Simulation summary

Calculations on indium monosulfide (space group Fm-3m, cubic) with PBE yield an average DOS within approximately ±0.2 eV of the Fermi level of 0.511 states/eV per atom, a Fermi-surface average of vF of 7.466 10⁵ m/s, a G_Hill of 11.18 GPa, a VRH Young's modulus of 31.52 GPa, a stiffness matrix element C11 of 65.06 GPa and a stiffness matrix element C12 of 54.08 GPa.
With rev-vdW-DF2, we obtain for SnCdSSe (space group Pm, monoclinic) (ε_biax = +3% in the (001) plane, all other strains zero) an average DOS within approximately ±0.2 eV of the Fermi level of 0.042 states/eV per atom, an E(ε) − E(0) of 6.332 meV/atom and a mean in-plane stress σ∥ (positive = tensile) of 1.283 GPa.
With optB88-vdW, we obtain for SrMgVO4 (space group I4mm, tetragonal) (at 5 gigapascals) a calculated band gap of 0.0 eV.
With LDA, we obtain for SnGeSe4 (space group C2/m) (P-3m1 order) (remark: doubtful) an average DOS within approximately ±0.4 eV of the Fermi level of 0.266 states/eV per atom.
With PBE, we obtain for Zr4CoAg (space group I422, tetragonal) an average DOS within approximately ±0.2 eV of the Fermi level of 1.302 states/eV per atom.
Calculations on K3NaS2O8 (space group P-3m1) (+2.4% biaxial strain in the (10-10) plane) with PBEsol yield a lattice parameter c of 7.468 Å, a D_calc of 2.630 g/cm³, a ⟨dNN⟩ of 1.816 Å, a shortest Na–neighbor distance in the first coordination shell of 2.329 Å, a largest Na–ligand distance in the first coordination shell of 2.418 Å and a perpendicular strain ε⊥ along the (10-10) normal of -1.376 %. Measurements on unstrained K3NaS2O8 (glaserite, P-3m1) find a = 5.68, c = 7.309 Å and a density of 2.697 g/cm³.
Calculations on MnFe2PdNi8 (space group P4mm, tetragonal) (uniaxial strain ∥ [001]: +1.5%) with PBE yield a unit-cell edge length a of 3.587 Å, a lattice parameter c of 10.90 Å, a D_calc of 8.798 g/cm³, a ⟨dNN⟩ of 2.518 Å, a shortest Pd–neighbor distance in the first coordination shell of 2.536 Å and a largest Pd–ligand distance in the first coordination shell of 2.610 Å.
Calculations on MnFeO3 (space group R3c, rhombohedral) with PBE yield a volume per atom of 10 Å³/atom.
Calculations on TiPbCSn (space group P3m1, trigonal) with rev-vdW-DF2 yield an average DOS within approximately ±0.2 eV of the Fermi level of 0.807 states/eV per atom, a spin polarization near the Fermi level of -6.89 % and a largest on-site spin moment of 0.905 Bohr magnetons.
With MACE-MPA-0 (machine-learned potential), we obtain for thallium hexachlorostannate (space group Fm-3m, cubic) ((001) biaxial strain, ε = -2.4%) an E(ε) − E(0) of 1.825 meV/atom and a mean in-plane stress σ∥ (positive = tensile) of -0.456 GPa.
With SevenNet-l3i5 (machine-learned potential), we obtain for BaAl2TiO6 (space group R32, rhombohedral) a frequency of the lowest Γ-point optical mode (negative values denote imaginary frequencies) of -306.1 cm⁻¹.
Calculations on ScCu2GaO4 (space group P-3m1, trigonal) with PBEsol yield a G_Hill of 50.18 GPa, a VRH Young's modulus of 135.8 GPa, a stiffness matrix element C11 of 215.7 GPa, a stiffness matrix element C12 of 80.69 GPa and a stiffness matrix element C13 of 109.0 GPa.
With PBEsol, we obtain for Ti3C2Ge (space group P63/mmc) (-3% uniaxial strain along [1-100]) an average DOS within approximately ±0.4 eV of the Fermi level of 0.310 states/eV per atom, an E(ε) − E(0) of 12.70 meV/atom and a uniaxial stress (tension positive) of -10.71 GPa.
With PBEsol, we obtain for Pt2Co2SiSn3 (space group Pm, monoclinic) (in the Pt2Co2SiGe3 lattice) an average DOS within approximately ±0.2 eV of the Fermi level of 0.322 states/eV per atom.
Calculations on rock-salt MgS (space group Fm-3m) with HSE06 yield a calculated band gap of 3.8 eV.
Calculations on a sheet of ordered W0.5Mo0.5S2 with PBE (remark: without LO-TO splitting) yield a highest Γ-point phonon frequency of 447 cm⁻¹.
With r²SCAN, we obtain for CsMgVF6 (space group Imma) a largest on-site spin moment of 1.870 Bohr magnetons.
With r²SCAN, we obtain for SrZn2Sb2 (space group P-3m1) a unit-cell edge length a of 4.510 Å, a lattice parameter c of 7.738 Å, a D_calc of 5.626 g/cm³, a ⟨dNN⟩ of 2.835 Å, a shortest Zn–neighbor distance in the first coordination shell of 2.708 Å and a largest Zn–ligand distance in the first coordination shell of 2.791 Å. In experiments on SrZn2Sb2 (P-3m1), a = 4.503, c = 7.721 Å (polycrystal).
With PBE+D4, we obtain for AgCd2AlTe4 (space group Amm2, orthorhombic) (remark: doubtful: it includes the strain energy of another functional's geometry) a total energy with respect to the Pmm2-ordered phase of -15.71 meV/atom.
With PBE, we obtain for AlTaO4 (space group Cmc21) a volume per atom of 12 Å³/atom. Experimentally, AlTaO4 (C2/m) has a volume of 11.73 Å³/atom (diffraction).
With SevenNet-0 (machine-learned potential), we obtain for Sr2NiCoO6 (space group P4/mmm, tetragonal) a frequency of the lowest Γ-point optical mode (negative values denote imaginary frequencies) of -93.46 cm⁻¹.
Calculations on HfZrO4 (space group P-4m2) with PBE yield a heat of formation of -3.4 eV/atom.
Calculations on Al4B4N7As (space group Pm, monoclinic) with TPSS yield an average DOS within approximately ±0.4 eV of the Fermi level of 0.056 states/eV per atom.
With PBEsol, we obtain for ordered Sn1.5Ge1.5N4 (space group R-3m, rhombohedral) ((0001) biaxial strain, ε = +1.5%) (remark: doubtful) an orientationally averaged effective hole mass (harmonic average) of 1.108 m_e.
Calculations on ordered PdIn0.5Al1.5 (space group Fmm2, orthorhombic) ((100) biaxial strain, ε = -2%) with PBEsol (remark: doubtful) yield an E(ε) − E(0) of 5.977 meV/atom.
With PBE+D3, we obtain for Mg2CdCaSe4 (space group Cm, monoclinic) ((001) biaxial strain, ε = +3%) an orientationally averaged effective hole mass (harmonic average) of 0.718 m_e.
With SevenNet-0 (machine-learned potential), we obtain for ordered Sc0.5In0.5N (space group P3m1, trigonal) a volume per atom of 15 Å³/atom.
Calculations on TaNb2VO10 (space group Pm, monoclinic) (at 12 gigapascals) with PBEsol (remark: doubtful) yield an electron effective mass m* of 2.09 m_e.
Calculations on CoFe (space group Pm-3m, cubic) with RPBE (remark: doubtful: it includes the strain energy of another functional's geometry) yield a total energy with respect to the R-3m-ordered phase of -159.8 meV/atom.
With SevenNet-0 (machine-learned potential), we obtain for MgCdZn2O4 (space group P-42m, tetragonal) a stiffness matrix element C44 of 53.44 GPa.
With PBEsol, we obtain for 2H-silicon carbide (space group P63mc, hexagonal) (hexagonal wurtzite as starting point) a calculated minimum direct energy gap of 3.859 eV. When SiC (cubic, F-43m) is measured, the smallest direct gap is 6.0 eV (300 K).
With PBE, we obtain for AuAg9In2 (space group Cmmm, orthorhombic) (under +1.12% shear between [001] and [010]) a ⟨dNN⟩ of 2.931 Å, a shortest Ag–neighbor distance in the first coordination shell of 2.909 Å and a largest Ag–ligand distance in the first coordination shell of 3.044 Å.